monoclinic Ca5B3O9F (Cm) by HSE06 -> computed smallest direct gap 6.053 eV
tetragonal Hf2SiGeO8 (I-4m2) by HSE06 -> computed smallest direct gap 6.892 eV
InAlO3 (R3c), on the lattice of BiAlO3 by HSE06 -> computed smallest direct gap 3.549 eV
Cs2AgBiCl6 double perovskite (Fm-3m), -2.4% biaxial strain in the (001) plane by HSE06 -> computed smallest direct gap 3.747 eV
cubic ordered Ga0.25Al0.75N (P-43m), +1.5% (001) biaxial strain by RS-DDH -> computed smallest direct gap 4.827 eV; vs experiment: Ga0.25Al0.75N (alloy, P63mc): band gap = 5.2 eV (film, doped, 295 K, photoluminescence)
tetragonal SiO2 (I-42d), +1% [110] uniaxial strain by HISS -> computed smallest direct gap 8.487 eV; vs experiment: unstrained SiO2 (P42/mnm): optical gap = 8.75 eV (single crystal, 290 K, optical absorption threshold)
tetragonal SnHgCuAgS4 (I-4) by B3LYP -> computed smallest direct gap 1.043 eV
monoclinic ordered In0.625Al0.375Sb (Cm) by HSE06 -> computed smallest direct gap 0.936 eV
cubic ReBa2KO6 (Fm-3m) by LDA -> computed smallest direct gap 1.956 eV
ZnIn2TiO6 (R3), -4.5% uniaxial strain along [0001] by HSE06 -> computed smallest direct gap 4.208 eV
orthorhombic Li3ClI2 (Imm2), +1.5% (001) biaxial strain by HSE06 -> computed smallest direct gap 5.300 eV
Sr2CAs2BrI (Cm) by evGW@r²SCAN -> computed smallest direct gap 3.000 eV
orthorhombic GeC (Imm2) by HSE06 -> computed smallest direct gap 2.389 eV
trigonal PtSn2Zr2S10 (P-3m1), pressure: 1.5 GPa by TASK -> computed smallest direct gap 1.674 eV
triclinic H2InI5 (P1) by M11 -> computed smallest direct gap 7.871 eV
rhombohedral HfOHI (R-3m) by B1WC -> computed smallest direct gap 3.551 eV